Simulation summary

* MoNb7N8 (Pmmm): DFT-PBEsol density 8.554 g/cm³, mean distance to the nearest neighbour 2.176 Å, lattice constant a 3.093 Å, lattice constant b 6.162 Å, lattice constant c 8.741 Å, mean distance from the Mo site to its 6 nearest neighbours 2.176 Å
* Ruddlesden–Popper Sr<sub>3</sub>Ti<sub>2</sub>O<sub>7</sub> (I4/mmm): DFT-PBEsol density 5.098 g/cm³, mean distance to the nearest neighbour 2.103 Å, lattice constant a 3.890 Å, lattice constant c 20.25 Å, mean distance from the Ti site to its 6 nearest neighbours 1.952 Å; vs measured: a = 3.899, c = 20.315 Å (295 K, powder XRD)
* B1 InN, +0.75% [001] uniaxial strain: DFT (r2SCAN) density 8.419 g/cm³, mean distance to the nearest neighbour 2.326 Å, shortest distance from N to its first shell of neighbours 2.326 Å, longest distance from N to its first shell of neighbours 2.349 Å, mean transverse strain -0.229 %; vs measured: unstrained InN (wurtzite, P63mc): density 6.88 g/cm³ (300 K)
* trigonal NbSn<sub>3</sub>S<sub>7</sub>Se (P3m1): PBE+D3(BJ) density 4.919 g/cm³, mean distance to the nearest neighbour 2.590 Å, lattice constant a 3.530 Å, lattice constant c 23.54 Å, mean distance from the Sn site to its 6 nearest neighbours 2.622 Å
* trigonal Y<sub>3</sub>Sc<sub>2</sub>InP<sub>6</sub> (P3m1): DFT (r2SCAN) density 4.288 g/cm³, mean distance to the nearest neighbour 2.746 Å, lattice constant a 3.922 Å, lattice constant c 19.11 Å, mean distance from the P site to its 6 nearest neighbours 2.769 Å
* Nb3CN2 (Amm2): DFT (r2SCAN) density 7.527 g/cm³, mean distance to the nearest neighbour 2.093 Å, lattice constant a 2.925 Å, lattice constant b 9.211 Å, lattice constant c 5.219 Å, mean distance from the Nb site to its first shell of neighbours 2.162 Å
* rhombohedral GaSbTe<sub>3</sub> (R3m): PBE+D3(BJ) density 6.672 g/cm³, mean distance to the nearest neighbour 2.901 Å, lattice constant a 4.125 Å, lattice constant c 29.10 Å, mean distance from the Ga site to its 6 nearest neighbours 2.884 Å
* epsilon-NbN, starting from the P63/mmc structure: DFT-PBE density 8.151 g/cm³, mean distance to the nearest neighbour 2.216 Å, lattice constant a 2.990 Å, lattice constant c 11.25 Å, shortest distance from Nb to another atom 2.206 Å; vs measured: a = 2.96, c = 11.27 Å (hexagonal epsilon); NbN (NaCl type, Fm-3m): density 8.4 g/cm³
* trigonal ZrSSe (P3m1): PBE+D3(BJ) density 4.879 g/cm³, mean distance to the nearest neighbour 2.595 Å, lattice constant a 3.680 Å, lattice constant c 5.868 Å, mean distance from the Zr site to its 6 nearest neighbours 2.618 Å
* ZrWTe4 (Pc): DFT (r2SCAN) density 7.716 g/cm³, mean distance to the nearest neighbour 2.762 Å, lattice constant a 6.926 Å, lattice constant b 6.827 Å, lattice constant c 7.268 Å, β of the conventional cell 100.3 °
* hexagonal Zn<sub>2</sub>Bi (P6/mmm): DFT-PBE density 8.578 g/cm³, mean distance to the nearest neighbour 2.760 Å, lattice constant a 4.391 Å, lattice constant c 3.939 Å, mean distance from the Zn site to its 11 nearest neighbours 3.159 Å
* cubic Au<sub>2</sub>Sb (Fd-3m): DFT-PBEsol density 14.14 g/cm³, mean distance to the nearest neighbour 2.936 Å, lattice constant a 7.853 Å, mean distance from the Sb site to its 16 nearest neighbours 3.292 Å